crystal  symmetry  system  functional  remark  result  measured
copper germanium selenide (Cu2GeSe3)  Cmc21, no. 36  -  DFT-r2SCAN  -  atomic volume 21.6 Å³ per atom  Cu2GeSe3 (Cc): volume = 21.48 Å³/atom (293 K, diffraction)
(100) Ni5Mn surface  Cmmm, no. 65  3.5 Å film  DFT-r2SCAN  -  workfunction 4.55 eV  -
Na2H4AlO4Cl  P4/nmm, no. 129  neutral sodium-site vacancy (VNa), 48-atom cell, from the pure elements  DFT-r2SCAN  -  formation energy 5.90 eV  -
Ti3Te4  -  (110) surface slab, about 7 Å thick, with Se for the outermost Te  DFT-r2SCAN  doubtful  workfunction 4.54 eV  -
Mg4Ge2SnSiN8  C2  -  DFT-HSE06  -  theoretical band-gap energy 3.72 eV  -
Sb2SeTe2  -  neutral tellurium antisite on the selenium site (TeSe) in a sheet, 20-atom cell  DFT-HSE06  doubtful  VBM depth below vacuum 5.44 eV  -
Ni4PdLa2Sb3  P-4m2, no. 115  neutral antimony-site vacancy (VSb) (5-fold site), 30-atom cell, from the pure elements  r2SCAN+rVV10  -  formation energy 3.05 eV  -
IrCr3V4  P4/mmm, no. 123  substitutional zirconium on the vanadium site (Zr_{V}), 1 in 16  DFT-PBEsol  -  ΔE_sub 1.17 eV  -
LuLiRb2Cl6  Fm-3m, no. 225  substitutional sulfur on the chlorine site (SCl), 1 in 24  DFT-HSE06  -  theoretical width of the largest electronic gap close to E_F 3.864 eV; theoretical energy of the lowest unoccupied state relative to the highest occupied state 1.781 eV; total spin moment m_s of the cell 1 Bohr magnetons; highest spin moment of any atom 0.508 Bohr magnetons  -
BaSr2Zn  P4mm  -  DFT-PBEsol  -  frequency of the lowest Γ-point optical mode (negative values denote imaginary frequencies) 49.97 1/cm  -
MnCuCs2Cl6  I4/mmm, no. 139  neutral cesium-site vacancy (VCs), 30-atom cell, from the pure elements  DFT (LDA)  doubtful: it includes the strain energy of another functional's geometry  formation energy 4.61 eV  -
(010) Pb2MgSSe2 surface  Imm2, no. 44  8.8 Å film  rSCAN  doubtful: it includes the strain energy of another functional's geometry  surface energy γ 0.27 J/m²  -